Computed values

W2B (tungsten hemiboride) in I4/mcm
functional: GGA-PBEsol
formation energy: -0.30 eV/atom
experimental value: formation enthalpy = -65.3 kJ/mol (tetragonal C16 CuAl2-type, 298 K)

Pd4Sb4Te3Se in R3
functional: r²SCAN
formation energy: -0.39 eV/atom

TaWN2 in Pmm2, O substituting for N (site 2 of 6), 16.7% O
functional: GGA-PBEsol
electronic DOS in a window of about ±0.4 eV centered on the Fermi energy: 0.451 states/eV per atom

TiSSe in P3m1, free-standing 2D crystal, layer number N = 1
functional: LDA
energy of cleavage: 0.32 J/m^2

GaInSSe, neutral vacant Se site (Va_Se) in a sheet, 36 atoms per supercell
functional: r²SCAN
remark: doubtful
conduction band minimum below the vacuum level: 4.70 eV

SnGeO4 in Cmmm, (010) surface plane, 9.8 Å thick film
functional: PW91
conduction band minimum below the vacuum level: 6.21 eV

Si9C in R3m, (11-20) surface, 3.7 Å film
functional: GGA-PBEsol
mean nearest-neighbour distance: 2.137 Å
film thickness t from the outermost nuclear positions: 2.588 Å
minimum nearest-neighbour distance: 1.814 Å

wurtzite cadmium monosulfide in P63mc, substitutional Sb impurity at the S site (Sb_S), 1 in every 18 substituted
functional: PBE+D3(BJ)
calculated maximum bandgap in the neighbourhood of the Fermi energy: 0.565 eV
calculated E_LUMO − E_HOMO: 0.000 eV
experimental value: undoped CdS (P63mc): band gap = 2.42 eV (bulk)

Lu2VAsS8 in I-4m2
functional: SevenNet-0 (machine-learned potential)
ΘD (elastic): 186.5 K

HfZr2S6 in P-3m1, (11-20) surface, 7.0 Å film
functional: GGA-PBEsol
conduction band minimum below the vacuum level: 4.85 eV

Si15P in F-43m
functional: GGA-PBEsol
unit-cell parameter a: 10.82 Å

AlP (aluminum monophosphide) in Imm2, neutral vacant P site (Va_P), biaxially strained by -1% in the (110) plane, supercell of 32 atoms, aluminum-rich
functional: GGA-PBEsol
formation enthalpy: 2.95 eV

Ce2O2Te (cerium oxytelluride) in I4/mmm
functional: MACE-MPA-0 (machine-learned potential)
formation energy: -2.95 eV/atom

rutile TiO2 in P42/mnm, (100) surface, 9.2 Å film
functional: GGA-PBE
conduction band minimum below the vacuum level: 5.32 eV
experimental value: TiO2 (rutile, P42/mnm): electron affinity = 4 eV (single crystal, derived from Au barrier height, assuming effective mass 9 m0, Au Schottky barrier)

breithauptite (nickel monoantimonide), substitutional Fe impurity at the Ni site (Fe_Ni), dopant: Fe, 25%
functional: GGA-PBEsol
electronic DOS in a window of about ±0.4 eV centered on the Fermi energy: 0.646 states/eV per atom

Sn2SSe in R-3m, (11-20) surface plane, 4.1 Å thick film
functional: HSE
calculated smallest direct gap: 2.039 eV

ZrC (zirconium(IV) carbide) in Immm
functional: GGA-PBEsol
unit-cell parameter a: 3.303 Å
unit cell dimension b: 3.304 Å
lattice parameter c: 4.670 Å
density ρ: 6.727 g/cm^3
mean nearest-neighbour distance: 2.335 Å
mean separation ⟨d⟩ between zirconium and its 6 closest neighbors: 2.336 Å
experimental value: ZrC (Fm-3m): density = 6.7 g/cm³ (ceramic, bulk density)

SiO2 (silicon(IV) oxide) in C2, substitutional Ga impurity at the Si site (Ga_Si) (site 2 of 3), 1 in every 8 substituted
functional: GGA-PBEsol
unit-cell parameter a: 7.720 Å
unit cell dimension b: 12.25 Å
lattice parameter c: 4.989 Å
⟨dNN⟩ (dopant site, 4-fold coordination): 1.815 Å
per-atom volume change ΔV/V0: 2.989 %

AlBN2 in Pmc21, substitutional Hg impurity at the Al site (Hg_Al), dopant: Hg, 25%
functional: GGA-PBEsol
remark: doubtful: the moment doesn't fit the electron count, so bands are partly filled on this k-mesh
calculated maximum bandgap in the neighbourhood of the Fermi energy: 2.511 eV
calculated E_LUMO − E_HOMO: 0.000 eV

Ga3YN4 in P-43m, neutral Ga-on-Y antisite, 32-atom cell
functional: GGA-PBEsol
mean radial shift ⟨Δr⟩ of the defect's first neighbours (negative if inward): -0.205 Å
largest displacement magnitude among host-lattice atoms: 0.205 Å

Sr2CaF6 in P-3m1, (11-20) surface, 5.9 Å film
functional: HSE06@PBE
calculated band-gap energy: 7.28 eV

gamma-InSe in R3m
functional: HSE06@PBE
calculated band-gap energy: 0.85 eV
experimental value: band gap = 1.35 eV (at an unstated temperature, from exciton peaks in transmission)

Al3Ga3Sb2P4 in Cm
functional: GGA-PBEsol
calculated band-gap energy: 0.74 eV

ZrSiN2O in Cc
functional: MACE-MPA-0+D3(BJ) (machine-learned potential)
ΘD (elastic): 439.3 K

cubic ruthenium diselenide
functional: PET-OMat-S (machine-learned potential)
volume: 18.0 Å^3/atom
experimental value: volume = 17.41 Å³/atom (diffraction)

GeSc2Se2S2 in Imm2
functional: r²SCAN
remark: doubtful: it includes the strain energy of another functional's geometry
excess enthalpy over a mechanical mixture of I-4m2 GeSc2Se4 and I-4m2 GeSc2S4: 10.56 meV/atom

PdNb2S6, neutral Nb vacancy in a sheet, 27-atom cell
functional: GGA-PBEsol
remark: doubtful: the average over energy may be far from the value at the Fermi level itself, and can even change the other way
electronic DOS in a window of about ±0.4 eV centered on the Fermi energy: 0.187 states/eV per atom

CdSnI3Br in Cm
functional: LDA
volume: 34.1 Å^3/atom

TaV5N6 in P-62m
functional: PET-OMAD-S (machine-learned potential)
formation energy: -1.29 eV/atom

VP (vanadium monophosphide), film, in (10-10) orientation,, thickness of about 8 Å, with substitution of the outermost P by Se
functional: WC
remark: doubtful
net magnetization: 0.00 μB per atom

VMnC2 in P-6m2, neutral vacant vanadium site (Va_V), 36 atoms per supercell
functional: optB88-vdW
electronic DOS in a window of about ±0.4 eV centered on the Fermi energy: 0.421 states/eV per atom

full-Heusler Co2CrSi, (110) surface plane, 3.9 Å thick film
functional: GGA-PBEsol
electronic DOS in a window of about ±0.2 eV centered on the Fermi energy: 1.244 states/eV per atom
electron spin polarization in an energy window around EF: 46.55 %
max. atomic spin moment ms: 2.320 μ_B